How well do first-principles methods describe Au3F8 (P21/c)?

Volume: calculated: r²SCAN+D4 14.42 Å³/atom; r²SCAN+rVV10 14 Å³/atom | measured: 14.71 Å³/atom (diffraction)